First-principles data

With DFT-r2SCAN, we obtain for Tb2BC (C2/m) a shear modulus μ of 40 GPa and a Young's modulus of elasticity of 98 GPa.
Calculations on monoclinic Ca1 Cu1 Fe1 La1 O6 (No. 7) with DFT-r2SCAN yield a volume of 11 A^3/atom.
With DFT-HSE06, we obtain for rhombohedral Ge1 Ni4 O8 Ti1 (No. 160) an E (HSE06) of 160 GPa, a G_HSE06 of 59 GPa, a Heyd–Scuseria–Ernzerhof (HSE06) bulk modulus B of 179 GPa and a Z_ac of 37.88 MRayl.
With DFT-r2SCAN, we obtain for orthorhombic P4 Sb1 Y6 (No. 63) a volume of 25 A^3/atom.
With r2SCAN+rVV10, we obtain for the orthorhombic Ag2 Bi2 La1 (151) surface (No. 63) a surface energy per unit area of 0.8 J/m^2.
Calculations on tetragonal Ca1 Mg4 Pd2 (No. 136) with DFT-r2SCAN yield a volume of 21 A^3/atom.
With r2SCAN+rVV10, we obtain for tetragonal Bi2 Ti4 Zn1 (No. 140) a volume of 20 A^3/atom.
With the RPA on formation and cohesion (on r2SCAN's orbitals), we obtain for monoclinic Ba5 Hg1 (No. 12) a cohesive energy E_coh from ACFDT-RPA of 1.72 eV atom⁻¹ and a RPA-calculated E_form of -0.154 eV atom⁻¹.
Calculations on orthorhombic Mg2 N3 V1 (No. 36) with r2SCANh yield a magnetic moment per atom of 0.0 μ_B/atom.
Calculations on monoclinic Bi1 Mn1 O5 V1 (No. 14) with r2SCAN+U yield a calculated VBM–CBM gap of 2.1 eV. As measured, Bi1 Mn1 O5 V1 (P-1) has a band gap of 1.8 eV (powder, diffuse reflectance).
Calculations on AlGeSe3 (P-31m) with rev-vdW-DF2 yield a magnetic moment per atom of 0.0 μ_B/atom.
Calculations on PbTe (P63/mmc) with the RPA on formation and cohesion (on r2SCAN's orbitals) yield a cohesive energy E_coh from ACFDT-RPA of 3.03 eV atom⁻¹ and a RPA-calculated E_form of -0.42 eV atom⁻¹. In experiments on PbTe (Fm-3m), the cohesive energy is 465 kJ/mol, or 2.41 eV per atom (heats of formation) and the formation enthalpy is -70.6 kJ/mol (at 298 K).
Calculations on monoclinic Ca1 O8 P2 V2 (No. 15) with r2SCAN+U yield a volume of 12 A^3/atom.
Calculations on orthorhombic Au1 La2 Rh2 (No. 65) with DFT-r2SCAN yield a bulk modulus B of 79 GPa.
Calculations on the cubic magnesium phosphide (111) surface with DFT-r2SCAN yield a surface energy per unit area of 0.7 J/m^2.
With DFT-r2SCAN, we obtain for orthorhombic Mn2B (Fddd) a heat of formation of -0.3 eV atom⁻¹. In experiments on Mn2B (tetragonal, I4/mcm), the formation enthalpy is -91.6 kJ/mol, or -0.316 eV/atom (298 K).